First-principles data

NaBiSeTe in R3m, No. 160 | PBEsol | cell volume per atom 29.5 Å³ per atom
rutile VO2 in P42/mnm, +2.4% biaxial strain in the (110) plane | PBEsol | cell volume per atom 10.0 Å³ per atom; vs measured: unstrained VO2 (P42/mnm): volume 9.77 Å³/atom (diffraction)
Ca₄NSbBr₂ in I4̄m2, No. 119 | PBEsol | cell volume per atom 25.9 Å³ per atom
silicon dioxide in Pna2₁, No. 33, [010] axis strained uniaxially by +3.6% | PET-OMat-S (machine-learned potential) | cell volume per atom 16.1 Å³ per atom; vs measured: unstrained SiO2 (P3221): volume 12.54 Å³/atom (diffraction)
In8P7As in Cm, -3% biaxial strain in the (010) plane | r²SCAN | cell volume per atom 25.1 Å³ per atom
Pt₃Cu in Pmmm, No. 47 | PBE | cell volume per atom 14.8 Å³ per atom
AgFeF₄ in Cmmm, No. 65 | PBE+U | cell volume per atom 15.2 Å³ per atom
CuInHf2O6 in P4/mmm | PBE | cell volume per atom 13.5 Å³ per atom
NbAs2 in I4/mmm | PBE+D3(BJ) | cell volume per atom 16.2 Å³ per atom; vs measured: NbAs2 (C2/m): volume 18.01 Å³/atom (295 K, diffraction)
cubic argentous oxide in Pn3̄m, No. 224 | PBEsol+D3 | cell volume per atom 17.5 Å³ per atom; vs measured: volume 17.50 Å³/atom (diffraction)
bismuthyl bromide in Pnma, No. 62 | rVV10 | cell volume per atom 22.6 Å³ per atom; vs measured: BiOBr (P4/nmm): volume 20.64 Å³/atom (diffraction)
InBi in P4/nmm, +1.2% uniaxial strain along [001] | PBEsol | cell volume per atom 29.3 Å³ per atom; vs measured: unstrained InBi (P4/nmm): volume 29.88 Å³/atom (diffraction)
B2 MgAg, biaxial ε∥ = +1.5%, (001) plane | EAM (force field) | cell volume per atom 19.7 Å³ per atom; vs measured: unstrained MgAg (Pm-3m): volume 16.85 Å³/atom (diffraction)
HfO2 in P42/nmc, -2% biaxial strain in the (001) plane | PW91 | cell volume per atom 10.9 Å³ per atom; vs measured: unstrained HfO2 (P21/c): volume 11.53 Å³/atom (diffraction)
ordered SrZr₀.₅Ti₀.₅O₃ in I4/m, No. 87 | r²SCAN | cell volume per atom 12.9 Å³ per atom
TiS in F-43m | PBE | cell volume per atom 20.4 Å³ per atom; vs measured: TiS (R-3m): volume 14.86 Å³/atom (diffraction)
wurtzite cuprous chloride in P6₃mc, No. 186 | PBE | cell volume per atom 20.0 Å³ per atom; vs measured: volume 21.25 Å³/atom (diffraction)
vacancy-ordered double perovskite Cs2SnCl6 in Fm-3m | r²SCAN | cell volume per atom 31.8 Å³ per atom; vs measured: volume 30.77 Å³/atom (diffraction)
MgAl₃ in Cmmm, No. 65 | MEAM (force field) | cell volume per atom 18.2 Å³ per atom
AuScSeTe in P3m1, No. 156, under an applied pressure of 2 GPa | PBE | cell volume per atom 27.7 Å³ per atom
BaAu₅ in P6/mmm, No. 191, [11̄00] axis strained uniaxially by +1.5% | r²SCAN | cell volume per atom 22.3 Å³ per atom; vs measured: unstrained BaAu5 (P6/mmm): volume 21.23 Å³/atom (diffraction)
Mg₂YPO₂ in I4/mmm, No. 139 | PBEsol | cell volume per atom 14.7 Å³ per atom
3R-tantalum(IV) sulfide | PBE+D3(BJ) | cell volume per atom 18.7 Å³ per atom; vs measured: TaS2 (Fmm2): volume 35.06 Å³/atom (diffraction)
ordered Ga₀.₅Al₀.₅As₀.₅Sb₀.₅ in R3m, No. 160 | PBEsol | cell volume per atom 25.9 Å³ per atom